Calculated properties

ordered PbS<sub>0.5</sub>Se<sub>0.5</sub> in C2/m, No. 12
functional: PET-OMat-S (machine-learned potential)
volume per atom: 28.5 Å³ per atom

NaSr<sub>2</sub>OsS<sub>6</sub> in Fm-3m, No. 225
functional: SevenNet-l3i5 (machine-learned potential)
volume per atom: 24.1 Å³ per atom

rhombohedral Fe2BiTiO6 in R3
functional: SevenNet-0 (machine-learned potential)
volume per atom: 12.1 Å³ per atom

cubic LaGaO<sub>3</sub>
functional: SevenNet-l3i5 (machine-learned potential)
volume per atom: 12.0 Å³ per atom
experiment: LaGaO3 (Pnma): volume 11.78 Å³/atom (diffraction)

HfCoNiSi<sub>2</sub> in Cmme, No. 67
functional: MACE-MPA-0 (machine-learned potential)
volume per atom: 13.6 Å³ per atom

cubic BaTiO<sub>3</sub>, +0.5% axial strain in the [110] direction
functional: DFT (PBEsol)
volume per atom: 12.6 Å³ per atom
experiment: unstrained BaTiO3 (Pm-3m): volume 13.14 Å³/atom (298 K, diffraction)

LiZnPS<sub>4</sub> in I-4, No. 82, at a pressure of 2 GPa
functional: PET-OMat-S (machine-learned potential)
volume per atom: 20.7 Å³ per atom
experiment: LiZnPS4 (I-4) at ambient pressure: volume 20.96 Å³/atom (diffraction)

ZrFe<sub>6</sub>Ga<sub>6</sub> in Immm, No. 71
functional: DFT (LDA)
volume per atom: 12.8 Å³ per atom

ordered W<sub>0.5</sub>Mo<sub>0.5</sub>Se<sub>3</sub> in P4/mmm, No. 123
functional: DFT (r2SCAN)
volume per atom: 29.7 Å³ per atom

Ru<sub>5</sub>Ni<sub>3</sub>Ag<sub>2</sub> in Cmmm, No. 65
functional: PET-OMat-S (machine-learned potential)
volume per atom: 13.6 Å³ per atom

MnFe2Ni3 in P2/m, +1% biaxial strain in the (001) plane
functional: MACE-MPA-0 (machine-learned potential)
volume per atom: 11.7 Å³ per atom

ordered Ge<sub>0.25</sub>Si<sub>0.75</sub> in R3m, No. 160
functional: GFN1-xTB (tight binding)
volume per atom: 22.5 Å³ per atom

SiGe in P3m1
functional: GFN1-xTB (tight binding)
volume per atom: 23.1 Å³ per atom

LaMnO3 in Pm-3m
functional: DFT (PBEsol)
volume per atom: 11.4 Å³ per atom
experiment: LaMnO3 (Pnma): volume 12.12 Å³/atom (diffraction)

BaCa<sub>2</sub>PbSe in P4/mmm, No. 123
functional: RPBE
volume per atom: 40.1 Å³ per atom

CaZnTi<sub>2</sub>O<sub>6</sub> in P4/mmm, No. 123
functional: MACE-MPA-0 (machine-learned potential)
volume per atom: 11.5 Å³ per atom